Computed values

We ran DFT-PBEsol on a (11-20)-oriented surface of AlScY2O6 [#187] (7.0 Å film) and found that its ionization potential (IP) is 5.15 eV.
We ran DFT-PBEsol on the (010) surface of Sn3SeTe2 [C2/m] (13.1 Å film) and found that its ionization potential (IP) is 4.42 eV.
We ran HSE06@PBE on a (100)-oriented surface of beta-NaFeO2-type zinc germanium nitride (13.8 Å film) and found that its ionization potential (IP) is 6.45 eV.
We ran DFT (LDA) on a (10-10)-oriented surface of AlN (aluminum nitride) (10.8 Å film) and found that its ionization potential (IP) is 5.93 eV. As measured, AlN (P63mc) has an ionisation energy of 9.5 eV (air-exposed epitaxial film, unchanged after sputter and anneal, synchrotron ARUPS).
When a free-standing 2D crystal of Bi4Sb2Se9 is calculated with DFT-PBEsol, the ionization potential (IP) is 5.63 eV.
We ran DFT (r2SCAN) on a (100)-oriented surface of CuBiSeO [#129] (7.9 Å film) and found that its ionization potential (IP) is 4.40 eV.
We ran hybrid DFT (HSE06) on a free-standing 2D crystal of TiZnO2Cl2 (remark: doubtful) and found that its ionization potential (IP) is 8.44 eV.
When a (110)-oriented surface of Li2NaKTe2 [#51] (4.6 Å film) is calculated with hybrid DFT (HSE06), the ionization potential (IP) is 4.47 eV.
When a (0001)-oriented surface of K3P (potassium phosphide) [#194] (5.1 Å film) is calculated with hybrid DFT (HSE06), the ionization potential (IP) is 2.32 eV.
When a free-standing 2D crystal of α-tin selenide [#62] (1 layer) is calculated with HSE06@PBE, the ionization potential (IP) is 4.52 eV. When SnSe (orthorhombic (GeS-type, Pnma)) is measured, the ionisation energy is 4.92 eV ((100) face, XPS secondary cut-off).
When a (11-20)-oriented surface of hexagonal cadmium telluride (7.0 Å film) is calculated with PBE+D3(BJ), the ionization potential (IP) is 5.46 eV. Experimentally, CdTe (F-43m) has an ionisation energy of 5.8 eV.
We ran PBE+D4 on a (001) slab of SiO2 (silica) (about 9 Å thick) and found that its ionization potential (IP) is 8.14 eV.
We ran DFT-PBEsol on a (11-20)-oriented surface of Hg2SSe [#156] (4.3 Å film) and found that its ionization potential (IP) is 5.50 eV.
We ran DFT (r2SCAN) on a (010)-oriented surface of In3P2Sb [#44] (19.3 Å film) and found that its ionization potential (IP) is 4.77 eV.
When a (100)-oriented surface of ZnCd2S2Se [#44] (6.1 Å film) is calculated with hybrid DFT (HSE06), the ionization potential (IP) is 6.45 eV.
When a (110)-oriented surface of GaP (gallium phosphide) (5.8 Å film) is calculated with PBE+D3, the ionization potential (IP) is 5.38 eV. When it is measured, the ionisation energy is 5.98 eV (single crystal, (110) face, 1x1 surface).
When a (010)-oriented surface of Ga5P4As [#8] (3.9 Å film) is calculated with DFT-PBEsol, the ionization potential (IP) is 5.50 eV.
When the (11-20) surface of InGaAs2 [P3m1] (8.3 Å film) is calculated with LAK, the ionization potential (IP) is 5.39 eV.
We ran hybrid DFT (HSE06) on the (11-20) surface of HgZnSeTe [R3m] (4.3 Å film) and found that its ionization potential (IP) is 5.85 eV.
When a (11-20)-oriented surface of AlGaN2 [#160] (7.8 Å film) is calculated with DFT (r2SCAN), the ionization potential (IP) is 5.76 eV.
We ran HSE06@PBE on a sheet of GaS and found that its ionization potential (IP) is 6.75 eV.
When a (010)-oriented surface of Al2In2PAs3 [#8] (8.2 Å film) is calculated with DFT-PBEsol, the ionization potential (IP) is 5.23 eV.
We ran hybrid DFT (HSE06) on a free-standing 2D crystal of Ga6Te2SeS3 (remark: doubtful: the run may have ended in a false, metastable or unconverged electronic or spin state) and found that its ionization potential (IP) is 6.19 eV.
When the (11-20) surface of CdZn3O4 [P3m1] (4.9 Å film) is calculated with DFT (r2SCAN), the ionization potential (IP) is 6.07 eV.
When a (001)-oriented surface of BiZn [#61] (4.1 Å film) is calculated with DFT (LDA), the ionization potential (IP) is 4.26 eV.
When a free-standing 2D crystal of GaInSSe [#160] (4 layers) is calculated with HSE03, the ionization potential (IP) is 5.92 eV.
When a (110)-oriented surface of AlAs (aluminum arsenide) (6.0 Å film) is calculated with PBE+D3(BJ), the ionization potential (IP) is 5.41 eV. As measured, AlAs (F-43m) has an ionisation energy of 6 eV.
We ran rSCAN on a sheet of HfZrS2Se2 and found that its ionization potential (IP) is 6.07 eV.
When a (0001)-oriented surface of hexagonal lanthanum oxide (12.1 Å film) is calculated with DFT-PBEsol, the ionization potential (IP) is 5.55 eV.
When a (001)-oriented surface of WAg4O4 [#139] (9.7 Å film) is calculated with DFT-PBE, the ionization potential (IP) is 5.23 eV.
When a (111)-oriented surface of antifluorite rubidium sulfide (9.0 Å film) is calculated with DFT-PBE, the ionization potential (IP) is 2.88 eV.
When a (001)-oriented surface of rock-salt rubidium bromide (6.8 Å film) is calculated with hybrid DFT (HSE06), the ionization potential (IP) is 6.60 eV.